* orthorhombic BeGeCl$_{4}$ [Cmcm, no. 63]: HSE06 hybrid DFT calculated least direct gap 4.96 eV, calculated band gap with spin-orbit coupling 4.89 eV
* AgAu2F12 [P-1]: HSE06 hybrid DFT calculated least direct gap 2.46 eV, calculated band gap with spin-orbit coupling 2.43 eV
* monoclinic RbCeTiS$_{4}$ [P2$_{1}$/m, no. 11]: HSE06 hybrid DFT calculated least direct gap 3.12 eV
* monoclinic Na$_{2}$Zn$_{3}$SnP$_{4}$ [Cm, no. 8]: HSE06 hybrid DFT calculated least direct gap 0.97 eV, calculated band gap with spin-orbit coupling 0.97 eV, calculated least direct gap with spin-orbit coupling 0.97 eV
* orthorhombic Nb$_{2}$SiS$_{10}$ [P2$_{1}$2$_{1}$2, no. 18]: r2SCAN+rVV10 calculated least direct gap 0.61 eV
* monoclinic Rb$_{2}$Ga$_{2}$Sb$_{2}$Se [C2/m, no. 12]: HSE06 hybrid DFT calculated least direct gap 0.80 eV, calculated band gap with spin-orbit coupling 0.44 eV, calculated least direct gap with spin-orbit coupling 0.77 eV
* trigonal Rh$_{2}$MoO$_{6}$ [P$\bar{3}$1m, no. 162]: HSE06 hybrid DFT calculated least direct gap 0.89 eV, calculated band gap with spin-orbit coupling 0.73 eV, calculated least direct gap with spin-orbit coupling 0.76 eV
* orthorhombic Ba$_{2}$CuUS$_{5}$ [Cmc2$_{1}$, no. 36]: HSE06 hybrid DFT calculated least direct gap 1.16 eV
* rhombohedral NaPbF$_{3}$ [R3c, no. 161]: HSE06 hybrid DFT calculated least direct gap 5.78 eV, calculated band gap with spin-orbit coupling 5.39 eV, calculated least direct gap with spin-orbit coupling 5.44 eV
* monoclinic Ca$_{2}$Mn(BO$_{3}$)$_{2}$ [C2/m, no. 12]: HSE06 hybrid DFT calculated least direct gap 4.67 eV
* monoclinic GaIrS$_{3}$ [P2$_{1}$/m, no. 11]: HSE06 hybrid DFT calculated least direct gap 2.22 eV, calculated band gap with spin-orbit coupling 1.92 eV, calculated least direct gap with spin-orbit coupling 2.25 eV
* rhombohedral Tl$_{2}$PbBeCl$_{6}$ [R3, no. 146]: HSE06 hybrid DFT calculated least direct gap 4.75 eV, calculated band gap with spin-orbit coupling 4.46 eV, calculated least direct gap with spin-orbit coupling 4.47 eV
* trigonal KNaPbF$_{6}$ [P$\bar{3}$1c, no. 163]: HSE06 hybrid DFT calculated least direct gap 5.84 eV, calculated band gap with spin-orbit coupling 5.84 eV, calculated least direct gap with spin-orbit coupling 5.84 eV
* monoclinic Rb$_{2}$PaI$_{4}$Br$_{2}$ [C2/m, no. 12]: r2SCAN+rVV10 calculated least direct gap 1.18 eV, calculated band gap with spin-orbit coupling 0.99 eV
* CaNiCrO(PO4)2 [Pnma]: HSE06 hybrid DFT calculated least direct gap 2.69 eV
* hexagonal AuTiS$_{2}$ [P6$_{3}$/mmc, no. 194]: HSE06 hybrid DFT calculated least direct gap 0.39 eV
* monoclinic Tl$_{2}$VBr$_{2}$Cl$_{4}$ [C2/m, no. 12]: HSE06 hybrid DFT calculated least direct gap 1.73 eV, calculated band gap with spin-orbit coupling 1.48 eV
* triclinic PaICl$_{6}$ [P$\bar{1}$, no. 2]: HSE06 hybrid DFT calculated least direct gap 2.86 eV, calculated band gap with spin-orbit coupling 2.65 eV, calculated least direct gap with spin-orbit coupling 2.69 eV
* rhombohedral ZnAlAsS [R3m, no. 160]: HSE06 hybrid DFT calculated least direct gap 2.27 eV, calculated band gap with spin-orbit coupling 2.18 eV
* Al3BC3 [P63cm]: HSE06 hybrid DFT calculated least direct gap 3.12 eV, calculated band gap with spin-orbit coupling 2.58 eV
* orthorhombic Rb$_{3}$VO$_{2}$S$_{2}$ [Fmm2, no. 42]: r2SCAN+rVV10 calculated least direct gap 2.55 eV
* cubic CoZr$_{6}$Cl$_{15}$ [Im$\bar{3}$m, no. 229]: HSE06 hybrid DFT calculated least direct gap 1.85 eV, calculated band gap with spin-orbit coupling 1.84 eV
* C6H9N2O5P [Cc]: HSE06 hybrid DFT calculated least direct gap 4.59 eV, calculated band gap with spin-orbit coupling 4.55 eV
* monoclinic Ba$_{3}$Ta$_{2}$S$_{8}$ [P2/m, no. 10]: HSE06 hybrid DFT calculated least direct gap 1.56 eV, calculated band gap with spin-orbit coupling 1.35 eV, calculated least direct gap with spin-orbit coupling 1.55 eV
* rhombohedral NiGeF$_{6}$ [R$\bar{3}$, no. 148]: HSE06 hybrid DFT calculated least direct gap 6.38 eV
* monoclinic C$_{6}$H$_{10}$CdCl$_{4}$N$_{2}$ [P2$_{1}$/c, no. 14]: HSE06 hybrid DFT calculated least direct gap 4.92 eV, calculated band gap with spin-orbit coupling 4.92 eV
* K7Cu3O8 [P-1]: HSE06 hybrid DFT calculated least direct gap 2.65 eV, calculated band gap with spin-orbit coupling 2.62 eV
* monoclinic Rb$_{2}$Tl$_{2}$SnBr$_{6}$ [C2/m, no. 12]: HSE06 hybrid DFT calculated least direct gap 3.26 eV, calculated band gap with spin-orbit coupling 2.96 eV, calculated least direct gap with spin-orbit coupling 3.02 eV
* rocksalt strontium monoxide [Fm$\bar{3}$m, no. 225]: GW (G0W0 from r2SCAN) calculated least direct gap 5.74 eV, quasiparticle weight at valence top 0.76, quasiparticle weight at conduction bottom 0.85, calculated band gap with spin-orbit coupling 5.60 eV, calculated least direct gap with spin-orbit coupling 5.70 eV; vs expt.: smallest direct gap = 5.79 eV (at X, at an unstated temperature, by optical measurements, on a single crystal), band gap = 5.9 eV (rock-salt)
* triclinic C$_{38}$H$_{32}$Cl$_{4}$Si$_{2}$ [P$\bar{1}$, no. 2]: HSE06 hybrid DFT calculated least direct gap 4.18 eV, calculated band gap with spin-orbit coupling 4.09 eV
* monoclinic CaMoF$_{5}$ [P2$_{1}$/c, no. 14]: r2SCAN+U calculated least direct gap 4.02 eV
* AcGeIrO6 [P-31c]: HSE06 hybrid DFT calculated least direct gap 1.72 eV